DFT results

SrCaAu2As2 (P-3m1, No. 164) / r2SCAN meta-GGA / optical reflectivity R at 450 nm: 45 % / optical reflectivity R at 550 nm: 46 % / optical reflectivity R at 633 nm: 44 % / optical reflectivity R at 650 nm: 43 %
BaGaSn (P6_3/mmc, No. 194) / r2SCAN meta-GGA / single-crystal elastic constant C11: 83.6 GPa / single-crystal elastic constant C12: 18.9 GPa / single-crystal elastic constant C13: 25.6 GPa / single-crystal elastic constant C33: 51.9 GPa / single-crystal elastic constant C44: 32.5 GPa
Pd9Cu3B5 (P-62m, No. 189) / r2SCAN meta-GGA / Pd 4d orbital occupancy per atom: 9.1 / band center ε_4d − EF of occupied Pd states: -3.93 eV / Cu 3d orbital occupancy per atom: 9.8 / band center ε_3d − EF of occupied Cu states: -2.29 eV / B 2p orbital occupancy per atom: 2.4 / band center ε_2p − EF of occupied B states: -4.62 eV
InTaF6 (R-3m, No. 166) / r²SCAN shifted to the HSE06 gap / long-wavelength index of refraction: 1.66 / high-frequency dielectric constant: 2.75 / optical constant n at 589 nm: 1.69 / birefringence in the long-wavelength limit: 0.030 / Δn at 589 nm: 0.034 / Abbe no.: 31
NaNbS6 (Cc, No. 9) / r2SCAN meta-GGA / single-crystal elastic constant C46: -3.3 GPa
Au4In2SnSb (Fmmm) / r2SCAN meta-GGA / worst-axis ρ0λ: 10.8 ×10⁻¹⁶ Ω m²
Na3Cd2PtO6 (C2/m, No. 12) / HSE06 hybrid DFT / computed band gap in one spin channel: 3.77 eV
YAgAuZn (F-43m) / r2SCAN meta-GGA (remark: elastically unstable) / density: 9.81 g/cc
Ca2MnO4 (I41/acd) / HSE06 hybrid DFT / magnitude of the largest Mn magnetic moment within atomic spheres: 2.53 Bohr magnetons [measured: ordered moment = 2.6 μB (for Mn, 1.5 K, neutron powder diffraction)]
Ni2IrSe4 (Imma) / r2SCAN meta-GGA / DOS at the Fermi level: 0.56 per eV per atom
Zn2MnBr6 (Ibam, No. 72) / r²SCAN+U+rVV10 / formation energy relative to the convex hull: 50 meV/atom / density: 4.01 g/cc
D019 Fe3Ge (P6_3/mmc, No. 194) / r2SCAN meta-GGA / Vzz(Fe): 2.86 ×10²¹ V/m² / EFG asymmetry parameter η at the Fe site: 0.08 / Vzz(Ge): -0.48 ×10²¹ V/m² / EFG asymmetry parameter η at the Ge site: 0.00 / absolute value of the nuclear quadrupole coupling constant of germanium: 2.29 MHz / frequency of the uppermost Ge NQR line: 0.382 MHz